Simulation summary

monoclinic arsenic triiodide (AsI3) in C2/c was studied in r2SCAN+D4, where its theoretical minimum direct energy gap equals 2.43 eV. rhombohedral GeP2Si in R3m was studied in DFT-HSE06, where its theoretical minimum direct energy gap equals 2.67 eV. Within r2SCAN+rVV10, hexagonal Cl6CsKV2 in P-6m2 is found to have a theoretical minimum direct energy gap of 2.62 eV. LiBiSe2 in P-3m1 was studied in HSEsol, where its theoretical minimum direct energy gap equals 1.57 eV, its theoretical SOC-corrected band gap equals 0.83 eV, its ρ_calc equals 6.60 g/cm^3 and its energy relative to competing phases equals 27 meV per atom. Within DFT-HSE06, KTaO3 in Fd-3m is found to have a theoretical minimum direct energy gap of 5.11 eV. As measured, KTaO3 (Pm-3m) has a smallest direct gap of 4.35 eV (single crystal, spectroscopic ellipsometry). Within r2SCAN+U, tetragonal titanium oxyfluoride (TiOF2) in I4122 is found to have a theoretical minimum direct energy gap of 3.95 eV. defect chalcopyrite cadmium gallium telluride was studied in HSEsol, where its theoretical minimum direct energy gap equals 1.98 eV, its ρ_calc equals 5.75 g/cm^3 and its energy relative to competing phases equals -17 meV per atom. In the lab, it shows a density of 5.77 g/cm³ (defect chalcopyrite). monoclinic cobalt phosphosulfide (CoPS) in P21/c was studied in DFT-HSE06, where its theoretical minimum direct energy gap equals 1.83 eV.